Calculated properties

ScF3 [Pm-3m] by GGA-PBEsol => bulk modulus B_0 98 GPa [measured: bulk modulus 61 GPa (290 K, neutron powder diffraction)]